DFT results

| formula | space group | case | method | remark | result | experimental value |
|---|---|---|---|---|---|---|
| Fe2Pt2Ni3 | Cmmm | +1% uniaxial strain along [100] | BEEF-vdW | - | density of states within about 0.2 eV of the Fermi level 1.081 states/eV per atom; spin polarisation near the Fermi level -58.74 %; largest spin moment on one atom 2.663 μB | - |
| CsCl-type CaHg | Pm-3m | - | r²SCAN | - | elastic constant C44 30.51 GPa; Poisson's ratio (Hill average) 0.263; longitudinal speed of sound in a polycrystal 3.118 km/s; transverse speed of sound in a polycrystal 1.768 km/s; elastic Debye temperature 196.4 K | - |
| CO2 | P42/mnm, tetragonal | at p = 8 GPa | MVS | - | median energy of the optical transitions 10.74 eV | - |
| Hf2CN | C2/m, monoclinic | - | LAK | - | computed band gap 0.00 eV | - |
| Ti3Cu | Pm-3m, cubic | - | r²SCAN | - | volume 15.6 Å³ per atom | Ti3Cu (P4/mmm): volume = 15.53 Å³/atom (diffraction) |
| FeGa6Ge2 | P-62m, hexagonal | using the FeAl6Ge2 cell parameters | optPBE-vdW | - | density of states within about 0.2 eV of the Fermi level 0.374 states/eV per atom | - |
| Au2AlBSe4 | I-4 | - | HSE | - | energy of formation -0.30 eV per atom | - |
| B2 RuGa | - | - | optB88-vdW | without LO-TO splitting | top optical phonon 205 cm⁻¹ | - |
| double perovskite Sr2AlTaO6 | Fm-3m | +1.5% biaxial strain in the (110) plane, other dimensions held | GGA-PBEsol | - | computed smallest direct gap 3.481 eV | - |
| MnZrO3 | R3c | +1.5% biaxial strain in the (0001) plane, other dimensions held | LDA | - | computed smallest direct gap 2.087 eV | - |
| Cs3KAg2As2 | Pm, monoclinic | - | r²SCAN | - | volume 35.4 Å³ per atom | - |
| V2AgO6 | P-1, triclinic | at p = 2 GPa | PET-OMat-S (machine-learned potential) | - | volume 11.9 Å³ per atom | - |
| Ti2NbVSi4 | Pmmm | -1.5% biaxial strain in the (010) plane | r²SCAN | - | density of states within about 0.2 eV of the Fermi level 0.459 states/eV per atom; energy relative to the unstrained cell 7.379 meV/atom; mean in-plane stress, positive in tension -5.686 GPa | - |
| shcherbinaite (V2O5) | - | - | HSE | doubtful: it relaxed to a cell whose proportions differ from the given one's by over 8% | computed band gap 3.65 eV | band gap = 2.3 eV |
| LiInGa4Se8 | P-42m | - | BLYP | - | computed band gap 0.43 eV | - |
| La2YNi9 | R-3m, rhombohedral | shear strain of +2.25% between the [0001] and [1-100] directions | vdW-DF-C09 | - | density of states within about 0.4 eV of the Fermi level 1.000 states/eV per atom | - |